Calculated properties

At the HSEsol level, orthorhombic ordered V2Te0.5Se0.5 [Imma, orthorhombic] (remark: doubtful: it includes the strain energy of another functional's geometry) shows a ΔH_mix relative to V2Se (P4/nmm) and V2Te (P4/nmm) of -0.301 meV per atom.
At the PBEsol+U level, trigonal BaNiZnF6 [P312, trigonal] (remark: doubtful) shows an electron effective mass m* of 0.53 m_0.
At the SOGGA level, Pd4AuCuSn2 [Amm2] shows a mean atomic volume of 15.6 Å3/atom.
At the HSE06+D3(BJ) level, Al2S3 [C2/m] shows a mean atomic volume of 21.6 Å3/atom.
According to r2SCAN+SOC, FrAg3S2 [P-3m1] has a mean atomic volume of 32.3 Å3/atom.
At the HSE level, tetragonal V2MoAu [P4/mmm, tetragonal] shows a heat of formation of 0.00 eV/atom.
At the GGA-PBEsol level, tetragonal perovskite SRO [I4/mcm, tetragonal] (+0.5% equibiaxial strain in (110)) shows a mean atomic volume of 12.0 Å3/atom. In the lab, unstrained SrRuO3 (Pnma) shows a volume of 12.08 Å³/atom (diffraction).
At the rVV10 level, monoclinic NbZr2S3Te3 [Cm, monoclinic] shows a wavenumber of the lowest-lying optical phonon at the Brillouin zone centre (negative if imaginary) of 57.24 1/cm.
At the GGA-PBEsol level, tetragonal YGaAl2 [P4/mmm, tetragonal] shows a wavenumber of the lowest-lying optical phonon at the Brillouin zone centre (negative if imaginary) of 105.5 1/cm, a ρ_ph(300 K) in the ab plane of 11.83 μΩ·cm, a phonon-induced electrical resistivity in the c direction at 300 K of 10.75 μΩ·cm, an electron-phonon coupling parameter of 0.396 and an electron mean free path λ (300 K) of 11.17 nm.
At the GGA-PBEsol level, tetragonal SrRhZn [P4/nmm, tetragonal] shows a resistivity ρ at 300 K of 16.2 μΩ·cm.
According to r²SCAN, tetragonal Y4Sn2N [I4/mmm, tetragonal] (keeping the Y4Ge2N lattice) has a ρ_ph(300 K) in the ab plane of 87.22 μΩ·cm, a phonon-induced electrical resistivity in the c direction at 300 K of 73.92 μΩ·cm, an electron-phonon coupling parameter of 0.485 and an electron mean free path λ (300 K) of 3.183 nm.
At the r²SCAN level, TiNbCu4 [Immm] shows a lattice parameter along the a axis of 4.249 Å, a lattice constant b of 5.068 Å, a unit-cell parameter c of 7.365 Å, a D_calc of 8.269 g/cm3, an average distance from each atom to its closest neighbor of 2.480 Å and a mean bond length at the Nb site for 14-fold coordination of 2.730 Å.
According to SevenNet-0 (machine-learned potential), orthorhombic NiPdAg4 [Pmmm, orthorhombic] (remark: without LO-TO splitting) has a highest optical phonon frequency at Γ of 186 1/cm.
At the r2SCAN+rVV10 level, orthorhombic Mg3BeC8 [Immm, orthorhombic] (remark: doubtful: the cell and its end members may not have kept one structure) shows a ΔH_mix relative to MgC2 (P42/mnm) and BeC2 (P42/mnm) of 69.96 meV per atom.
At the r²SCAN level, tetragonal FeRh3AlGa [I4/mmm, tetragonal] shows a heat of formation of -0.72 eV/atom.
According to MS1, Hg3PtSn8 [Pm-3m] (on the lattice of Zn3PtSn8) (remark: doubtful) has an electronic density of states near the Fermi level (within about 0.4 eV) of 0.480 states/eV per atom.
At the HISS level, tetragonal MgCd2HgTe4 [P-42m, tetragonal] (at 4 GPa) (remark: without LO-TO splitting) shows a highest optical phonon frequency at Γ of 286 1/cm.
At the optB88-vdW level, hexagonal CuCo5 [P-62m, hexagonal] shows a net magnetic moment μ of 1.30 μB/atom.
According to GGA-PBEsol, tetragonal Ca2PtGaN [P4/mmm, tetragonal] (remark: without LO-TO splitting) has a highest optical phonon frequency at Γ of 760 1/cm.
At the r2SCAN-L level, orthorhombic MgRuGa [Pmmm, orthorhombic] shows a heat of formation of -0.24 eV/atom.
According to DD-PBE0, trigonal CdZn5S4Se2 [P3m1, trigonal] ([0001], [11-20] shear strain component = +6.75%) has a computed direct gap E_g,dir of 2.573 eV.
According to r²SCAN, tetragonal Ti2PdSb3 [P-4m2, tetragonal] has a computed VBM–CBM gap of 0.00 eV.
At the GGA-PBEsol level, tetragonal ZnIn2SiN4 [I-42m, tetragonal] shows a wavenumber of the lowest-lying optical phonon at the Brillouin zone centre (negative if imaginary) of 141.2 1/cm.
According to HISS, cubic ordered Sn0.5Ge2.5N4 [F-43m, cubic] (-0.8% equibiaxial strain in (001)) has a computed direct gap E_g,dir of 4.045 eV.
According to WC, hexagonal YPtSn [P6_3mc, hexagonal] has an electronic density of states near the Fermi level (within about 0.2 eV) of 0.620 states/eV per atom.
According to Stillinger-Weber (force field), CdZn2STe2 [I-4m2] (-3% uniaxial strain along [001]) has an E_strained − E_unstrained of 3.601 meV per atom and a uniaxial stress (tension positive) of -1.399 GPa.
According to r²SCAN, rock-salt thallium iodide (keeping the TlAt lattice) has an average distance from each atom to its closest neighbor of 3.581 Å and a ⟨d_NN⟩ (I site, 6-fold coordination) of 3.581 Å.
According to r²SCAN, tetragonal Ag2HgSiO4 [I-42m, tetragonal] has a D_calc of 7.285 g/cm3, an average distance from each atom to its closest neighbor of 1.893 Å, a lattice parameter along the a axis of 4.720 Å, a unit-cell parameter c of 10.40 Å and a ⟨d_NN⟩ (Hg site, 4-fold coordination) of 2.247 Å.
According to MACE-MPA-0 (machine-learned potential), Hf3Au6Zn2Ga [Immm] has a mean atomic volume of 18.0 Å3/atom.
According to r²SCAN, tetragonal TbCuP2 [I-4m2, tetragonal] has a heat of formation of -0.94 eV/atom.
According to WC, β-Ga2O3 [C2/m] (-2% uniaxial strain along [010]) has an E_strained − E_unstrained of 3.513 meV per atom and a uniaxial stress (tension positive) of -5.355 GPa.
At the GGA-PBEsol level, orthorhombic KTlSeS [Ima2, orthorhombic] (under uniaxial strain of +2.25% in the [010] direction) (remark: doubtful) shows a ⟨ε_∞⟩ of 6.854 and a directionally averaged long-wavelength refractive index of 2.618.